Calculated properties

crystal  symmetry  system  measured  functional  remark  result
delafossite CuRhO2  R-3m  +0.8% uniaxial strain along [1-100]  -  optB88-vdW  doubtful  effective mass of electrons 0.56 m₀
alpha-Na2MoO4  -  -1% biaxial strain parallel to (001)  -  PBEsol  -  ΔE vs. the undeformed cell 0.954 meV/atom; mean in-plane stress σ_∥ (positive = tensile) -1.226 GPa
Zn7S4Se3  R3m  R3m chemical order, 43% hetero-pairs  -  PBE  -  energy per atom referenced to the R3m-ordered phase with 29% unlike pairs 0.201 meV/atom
ZnSn3O4  P4mm  -  -  r²SCAN+D3(BJ)  -  theoretical smallest direct gap 1.917 eV
GeHf2N4  I-42d  -  -  PBE  -  ε(0) 30.6
NiSb  Fm-3m  -  -  LAK  doubtful: it includes the strain energy of another functional's geometry  relative energy vs. the P63/mmc polymorph 308.1 meV/atom
InBi  P4/nmm  -  volume 29.88 Å³/atom (diffraction)  PBEsol  -  volume per atom 29.3 Å³ per atom
zinc-blende BeSe  F-43m  -3.6% uniaxial strain along [111]  unstrained BeSe (F-43m): band gap 4.2 eV  rSCAN  -  theoretical energy gap 2.78 eV